DFT results

[DFT (PBEsol)] Cl2H4MnO2 (C2/m) (remark: not the ground state): lattice constant a = 7.557 Å, lattice constant b = 8.509 Å, lattice constant c = 3.673 Å; vs lab value: a = 7.406, b = 8.803, c = 3.688 Å (298 K, X-ray powder diffraction, on the paper's own axes)
[DFT (PBEsol)] SiGe7 (P3m1), In substituting for Si, 1 in 4: lattice constant a = 4.007 Å, lattice constant c = 13.18 Å, mean distance from the doped site to its 4 nearest neighbours = 2.557 Å, change in volume per atom = 1.692 %
[DFT (PBEsol)] AgPdMn2As2 (silver palladium manganese arsenide) (P-4m2) (remark: not the ground state): lattice constant a = 3.849 Å, lattice constant c = 6.496 Å, density = 8.179 g/cm³, mean distance to the nearest neighbour = 2.560 Å, shortest distance between two atoms = 2.480 Å
[DFT (PBE)] Ni3S2 (R32), Cl substituting for S, under -3% of biaxial strain in the (0001) plane, 25% Cl: lattice constant a = 5.551 Å, lattice constant c = 7.491 Å, mean distance from the doped site to its 6 nearest neighbours = 2.341 Å, change in volume per atom = 2.437 %